DFT results

* monoclinic zinc hexafluorostannate (space group Pm), Hf-on-Sn substitution (Hf$_{\mathrm{Sn}}$), 1 in 4: HSE06@PBE theoretical largest spacing between adjacent energy levels near the Fermi level 4.291 eV, theoretical ε(lowest unoccupied) − ε(highest occupied) 4.291 eV
* trigonal Mg1 O6 Zn5 (space group P31m), (10-10) face, 9.7 Å film: DFT (PBEsol) ⟨d$_{NN}$⟩ 1.923 Å, slab thickness d between the centres of the outermost atoms 8.161 Å, shortest interatomic distance 1.857 Å
* monoclinic S3 Se2 Te3 W4 (space group Pm): r2SCAN meta-GGA theoretical ε(lowest unoccupied) − ε(highest occupied) 0.000 eV
* ordered Ga$_{0.6}$Al$_{0.4}$Sb, film, in (11-20) orientation,, about 9 Å thick ({110} on the underlying cubic axes), with P for the outermost Sb: PW91 EA 4.39 eV
* rhombohedral indium(II) sulfide (space group R3m): PBE+D3(BJ) lattice parameter a 3.886 Å, lattice parameter c 24.06 Å, calculated density 4.651 g/cc, ⟨d$_{NN}$⟩ 2.536 Å, mean interlayer d-spacing 8.021 Å [experiment: InS (Pnnm): density = 5.18 g/cm³]
* Cd6SeS2Te3 (space group P31m): DFT (PBE) compression modulus 42 GPa
* alpha-MgPd3 (space group I4/mmm), neutral Pd-on-Mg antisite, 32-atom cell: DFT (PBE) mean outward relaxation of the nearest neighbours around the defect -0.005 Å, max. displacement of host atoms 0.022 Å
* Al4PAs3 (space group R3m), Ge substituting for P, 1 in 4: SevenNet-l3i5 (machine-learned potential) substitution energy E$_{sub}$ 1.53 eV
* tetragonal Cr1 Ni3 (space group I4/mmm): DFT (PBEsol) (remark: not the ground state) theoretical energy gap 0.00 eV
* trigonal As1 I1 Mg2 (space group P3m1), Te-on-I substitution (Te$_{\mathrm{I}}$), under -0.75% of biaxial strain in the (0001) plane (on the ordered crystal's own axes), 25% Te: DFT (PBEsol) lattice parameter a 4.390 Å, lattice parameter c 7.438 Å, average bond length at the dopant site (3 nearest neighbors) 2.767 Å, volumetric strain based on volume per atom 0.332 %
* monoclinic Ga1 In3 S1 Se3 (space group Cm): DFT-LDA directional harmonic mean hole mass ⟨1/m$_{h}$*⟩⁻¹ 0.175 m₀
* tetragonal Au1 Pd1 (space group P4/nmm): r2SCAN meta-GGA (remark: doubtful) electronic density of states near the Fermi level (within about 0.2 eV) 0.744 states/eV per atom
* double perovskite Ba$_{2}$LiReO$_{6}$: DFT-LDA cell volume per atom 12.7 A^3/atom
* Ti$_{3}$C$_{2}$Ge MAX phase, Zr-on-Ti substitution (Zr$_{\mathrm{Ti}}$) (3-fold site), 16.7% Zr: PW91 electronic density of states near the Fermi level (within about 0.4 eV) 0.313 states/eV per atom
* Al1 Ga4 In7 Se10 Te2, freestanding sheet: DFT (PBEsol) ΔE$_{mix}$ vs. isostructural 2D In$_{4}$Ga$_{2}$TeSe$_{5}$ and 2D Al$_{4}$Ga$_{2}$TeSe$_{5}$ 0.225 meV per atom
* Cu3 Sn1, film, in (0001) orientation,, about 8 Å thick, with Ir for the outermost Sn: HSEsol theoretical energy gap 0.00 eV
* clinopyroxene magnesium metagermanate: MACE-MPA-0 (machine-learned potential) cell volume per atom 11.3 A^3/atom [experiment: volume = 10.88 Å³/atom (293 K, diffraction)]
* β-zirconium chloronitride: HSE06 hybrid DFT theoretical minimum direct band gap 3.204 eV [experiment: smallest direct gap = 3.4 eV (at an unstated temperature, by optical absorption)]
* monoclinic In1 N4 Sc2 Y1 (space group C2/m): PET-MAD-S 1.6+D3(BJ) (machine-learned potential) formation energy from the elements -1.65 eV per atom
* cubic zirconium(III) nitride, Pb-on-Zr substitution (Pb$_{\mathrm{Zr}}$), 1 in 16: DFT (PBEsol) electronic density of states near the Fermi level (within about 0.4 eV) 0.308 states/eV per atom
* tetragonal ordered Hf$_{0.75}$Zr$_{0.25}$O$_{2}$ (space group I-42m): PBE+rVV10L (remark: doubtful: it includes the strain energy of another functional's geometry) formation energy referenced to the P42/nmc phases of HfO$_{2}$ and ZrO$_{2}$ 0.496 meV per atom
* tetragonal Nb1 Si4 W1 (space group I4$_{1}$/amd), (001) face, 16.0 Å film: PW91 electronic density of states near the Fermi level (within about 0.2 eV) 0.367 states/eV per atom
* rock-salt titanium(III) nitride, (001) face, 12.6 Å film: WC (remark: doubtful: it includes the strain energy of another functional's geometry) surface energy γ 1.45 J/m^2
* monoclinic Cd3 Hg1 Pb2 Se2 Te4 (space group Cm): r2SCAN meta-GGA directional harmonic mean hole mass ⟨1/m$_{h}$*⟩⁻¹ 0.547 m₀, formation energy referenced to the Cm phases of PbCd$_{2}$SeTe$_{2}$ and PbHg$_{2}$SeTe$_{2}$ -2.141 meV per atom